Computed values

With PET-OMat-S (machine-learned potential), we obtain for PdIr (space group P4/mmm) a volume of 15 Å³/atom.
With DFT (PBE), we obtain for a (0001) thin film of Sn₂Cr (t ≈ 7 Å, outermost Cr atoms replaced with Mo) a work function of 4.3 eV.
With PET-OMAD-S (machine-learned potential), we obtain for a (101̄0)-oriented surface of wurtzite AlN (space group P6₃mc) (5.4 Å thick film) a surface energy of 2.1 J/m2.
With GLLB-SC, we obtain for an ultrathin sheet of ZnMgBr₄ (space group C2/m) (3 layers thick) a calculated band gap of 5.4 eV.
Calculations on Be3ZnS2Te2 (space group R3m) with vdW-DF-cx yield a hole mass (harmonic mean over directions) of 0.349 m_e.
With DFT (LDA), we obtain for PdPtSi₂ (space group Pmn2₁) a lattice constant a of 3.527 Å, a lattice constant b of 5.542 Å, a lattice constant c of 5.956 Å, a density of 10.20 g/cm³, a mean distance to the nearest neighbour of 2.415 Å and a shortest distance between two atoms of 2.408 Å.
With rSCAN, we obtain for an ultrathin sheet of TiPbBr₆ (space group R3) (1 monolayer) an electron affinity of 5.4 eV.
Measurements on SiO2 (phase not stated) find a mean surface energy of 0.3 J/m². With DFT (PBE), we obtain for the (001) surface of stishovite (SiO2) (space group P42/mnm) (6.7 Å film) (remark: doubtful: it includes the strain energy of another functional's geometry) a surface energy of 2.7 J/m2.
Calculations on a (112̄0)-oriented surface of In₂CS (space group P3m1) (7.6 Å thick film) with HSE06+D4 yield a calculated band gap of 1.2 eV.
With DFT (PBEsol), we obtain for a (010)-oriented surface of Ni₂CoFe₃ (space group C2/m) (5.4 Å thick film) a density of states within about 0.2 eV of the Fermi level of 1.132 states/eV per atom, a spin polarisation near the Fermi level of -68.28 % and a largest spin moment on one atom of 2.982 μB.
With PET-OMAD-S (machine-learned potential), we obtain for InGaAsSb (space group R3m) a formation energy of -0.1 eV/atom.
Calculations on RuNi₃Si₈ (space group Pm3̄m) with PET-OMat-S (machine-learned potential) yield a shear modulus (Hill average) of 42.28 GPa, a Young's modulus (Hill average) of 116.3 GPa, a highest zone-centre vibration of the computed cell of 422.2 cm⁻¹, an energy of mixing from NiSi2 and RuSi2 in the Fm-3m structure of -36.51 meV/atom, a Poisson's ratio (Hill average) of 0.376 and a longitudinal speed of sound in a polycrystal of 6.484 km/s.
With DFT (PBEsol), we obtain for SnRb₂I₆ (space group Fm3̄m) (remark: doubtful) an elastic constant C44 of 7.77 GPa.
With DFT (PBE), we obtain for ZnCd₄MgSe₆ (space group Pm) (remark: doubtful: it includes the strain energy of another functional's geometry) a formation energy of -0.7 eV/atom.
Calculations on Zn₂Hg₂CdTe₅ (space group Imm2) with MACE-MPA-0 (machine-learned potential) yield a shear modulus (Hill average) of 15.43 GPa, a Young's modulus (Hill average) of 40.71 GPa, a highest zone-centre vibration of the computed cell of 164.0 cm⁻¹, an energy of mixing from Cd3Zn2Te5 and Hg3Zn2Te5 in the Imm2 structure of 0.782 meV/atom, a Poisson's ratio (Hill average) of 0.319 and a longitudinal speed of sound in a polycrystal of 3.039 km/s.
Experiment gives Sc (P63/mmc) a band gap of 0 eV (a metal, no gap). Calculations on α-Sc with DFT (PBE) yield a calculated band gap of 0.0 eV.
With DFT (r2SCAN), we obtain for a (001)-oriented surface of rock-salt GaN (space group Fm3̄m) (12.7 Å thick film) (remark: doubtful: it includes the strain energy of another functional's geometry) a surface energy of 1.1 J/m2.
With DFT (PBE), we obtain for the (001) surface of rock-salt ZrN (space group Fm-3m) (13.8 Å film) a surface energy of 1.3 J/m2.
In experiments on TiHfO4 (orthorhombic alpha-PbO2 type, disordered, Pbcn), the formation enthalpy is -2034 kJ/mol, or -3.513 eV/atom (powder, 298 K, oxide-melt solution calorimetry with tabulated oxide enthalpies). With AM05, we obtain for TiHfO₄ (space group P2₁) (remark: doubtful: it includes the strain energy of another functional's geometry) a formation energy of -3.3 eV/atom.
Experiment gives In (I4/mmm) a mean surface energy of 0.6 J/m². With DFT (LDA), we obtain for the (001) surface of In (space group Im-3m) (5.6 Å film) (remark: doubtful: it includes the strain energy of another functional's geometry) a surface energy of 0.6 J/m2.
With DFT (PBE), we obtain for NiCo₂Ti₃Si₃ (space group Amm2) a lattice constant a of 3.703 Å, a lattice constant b of 10.44 Å, a lattice constant c of 6.075 Å, a density of 5.718 g/cm³, a mean distance to the nearest neighbour of 2.415 Å and a mean distance from Si to its 9 nearest neighbours of 2.481 Å.
With PBE+D3(BJ), we obtain for GeSiS₄ (space group I4̄) (remark: doubtful: it includes the strain energy of another functional's geometry) a formation energy of -0.6 eV/atom.
With DFT (r2SCAN), we obtain for an oxygen-for-nitrogen substitution (site 3 of 4) in InScN₂ (space group P2/m) (1 of 12 replaced) a lattice constant a of 5.593 Å, a lattice constant b of 3.262 Å, a lattice constant c of 7.984 Å, a mean distance from the doped site to its 6 nearest neighbours of 2.348 Å and a change in volume per atom of 0.403 %.
Calculations on an indium-for-silicon substitution in SnSiGe₂ (space group R3m) (1 of 7 replaced) with LAK (remark: doubtful) yield a density of states within about 0.4 eV of the Fermi level of 0.130 states/eV per atom.